DFT results

compound & space group & case & functional & remark & result & experiment \\
\hline
nickel(II) perrhenate & P-3m1, #164 & +2% biaxial strain in the (0001) plane & r2SCAN+rVV10 & - & cell length a 5.756 angstrom; length of lattice vector c 5.718 angstrom; mass per unit volume 5.660 g/cm^3; mean nearest-neighbour (NN) spacing 1.750 angstrom; minimum distance from Ni to its nearest neighbors 2.009 angstrom; distance from Ni to its farthest first-shell neighbor 2.009 angstrom & unstrained NiRe2O8 (P-3m1): a = 5.672 Å (single crystal, 295 K, single-crystal X-ray diffraction) \\
Ta5Mo3 & Pmm2, #25 & - & GGA-PBEsol & - & Debye temperature derived from elastic moduli 316.2 K & - \\
NbMo3C2N2 & P-3m1, #164 & - & MACE-MPA-0 (machine-learned potential) & - & lowest optical phonon frequency at Γ (imaginary shown as negative) 68.74 cm-1 & - \\
Ag5AuIn2 & I4/mmm, #139 & - & optB88-vdW & - & DOS within ~0.2 eV of E_F 0.324 states/eV per atom & - \\
Sn2Si3C4Ge & R3m & - & HSE & - & DOS within ~0.2 eV of E_F 0.082 states/eV per atom & - \\
Si7C & Pmm2 & - & r²SCAN & - & cell length a 3.635 angstrom; b lattice parameter 7.352 angstrom; length of lattice vector c 5.170 angstrom; mass per unit volume 2.507 g/cm^3; mean nearest-neighbour (NN) spacing 2.137 angstrom; minimum distance from Si to its nearest neighbors 1.936 angstrom & - \\
Ag4SiGeSe6 & Cm, #8 & - & r²SCAN & - & formation energy from the elements -0.25 eV/atom & - \\
Pb2Sn2Se2TeS & Cm, #8 & +1.6% uniaxial strain along [010] & GGA-PBEsol & doubtful: this method may have relaxed the cell to another structure than the given one; without LO-TO splitting & highest Γ-point phonon frequency 166 cm-1 & - \\
ZrAgInSn & Pmmm, #47 & - & GGA-PBEsol & - & electron-phonon resistivity at 300 K 14.6 μΩ-cm & - \\
Nb2Ru & C2/m & - & r²SCAN & - & atomic volume 16.6 Å3/atom & - \\
lithium cesium tungstate & I-4, #82 & - & GGA-PBEsol & - & lowest optical phonon frequency at Γ (imaginary shown as negative) 47.02 cm-1 & - \\
TaMo3 & P4/mmm & - & GGA-PBEsol & - & incompressibility 264 GPa & - \\
Hf2Zr2O & P-3m1, #164 & - & r2SCAN+rVV10 & - & formation energy from the elements -1.08 eV/atom & - \\
PH2F3 & Cmcm, #63 & at 1 GPa & PBEsol+D3 & without LO-TO splitting & highest Γ-point phonon frequency 2560 cm-1 & - \\
Ta2W3Ti4 & P-3m1, #164 & - & MACE-MPA-0 (machine-learned potential) & - & second-order elastic constant C44 23.43 GPa; Poisson's ratio from the Hill-averaged bulk and shear moduli 0.404; isotropic aggregate V_P 3.926 km s⁻¹; v_t (polycrystal) 1.574 km s⁻¹; Debye temperature derived from elastic moduli 208.2 K & - \\
Bi3ScS3Te3 & Pm, #6 & - & rVV10 & doubtful & electron band mass 0.31 m_0 & - \\
CsNaMoCl6 & P312, #149 & +1.2% biaxial strain in the (0001) plane & r²SCAN & - & relative change in the (0001) interplanar spacing -1.325 % & - \\
Pb2CdSnSe4 & R3m, #160 & - & GGA-PBEsol & - & atomic volume 26.3 Å3/atom & - \\
AuSiP2 & P-4m2, #115 & - & r²SCAN & - & ab-plane ρ × λ 17.61 10⁻¹⁶ Ω m²; bulk resistivity × MFP, c direction 31.07 10⁻¹⁶ Ω m² & - \\
SrRuO3 & I4/mcm & -2% uniaxial strain along [001] & r²SCAN & - & atomic volume 12.0 Å3/atom & unstrained SrRuO3 (Pnma): volume 12.08 Å³/atom (diffraction) \\
RbNa2H3 & Immm & -0.75% uniaxial strain along [001] & LDA & - & strain energy 0.203 meV atom⁻¹; axial stress under uniaxial loading (tensile positive) -0.281 GPa & - \\
MoVS2Se2 & P-6m2, #187 & - & LDA & - & total magnetic moment per atom 0.09 μB per atom & - \\
InBiO4 & Cmmm & +0.75% biaxial strain in the (001) plane & HSE & - & atomic volume 13.3 Å3/atom & - \\
Ba2SnPbO6 & C2/m, #12 & +2% uniaxial strain along [100] & HSE & without LO-TO splitting & highest Γ-point phonon frequency 706 cm-1 & - \\
InGa2S2Se & Cm, #8 & - & r2SCAN+rVV10+SOC & - & atomic volume 24.8 Å3/atom & - \\
4H-metallic silver & P63/mmc, #194 & -1% biaxial strain in the (0001) plane & LDA & - & atomic volume 15.9 Å3/atom & unstrained Ag (P63/mmc): volume 18.04 Å³/atom (diffraction) \\
Hf2Nb2CN3 & Pmmm, #47 & on the lattice of Hf2Zr2CN3 & r²SCAN & - & DOS within ~0.2 eV of E_F 0.379 states/eV per atom & - \\
LuInTe2 & R3m, #160 & - & N12 & - & atomic volume 31.9 Å3/atom & - \\
Ge3Sn2Se4Te & R3m, #160 & - & r²SCAN & - & mass per unit volume 5.668 g/cm^3; mean nearest-neighbour (NN) spacing 2.755 angstrom; cell length a 4.089 angstrom; length of lattice vector c 54.56 angstrom; mean distance between the germanium site and the 6 closest atoms 2.952 angstrom & - \\
HfPtO4 & I41md, #109 & - & r²SCAN & - & lowest optical phonon frequency at Γ (imaginary shown as negative) 87.24 cm-1 & - \\
ordered Cd0.75Zn0.25Se & R3m, #160 & at 4 GPa & PET-OMat-S+D3(BJ) (machine-learned potential) & - & atomic volume 25.4 Å3/atom & - \\
Sr2Sb5As & Cm & - & HSE & doubtful: it includes the strain energy of another functional's geometry & alloy formation enthalpy from the C2/m parent compounds SrSb3 and SrAs3 11.65 meV atom⁻¹ & - \\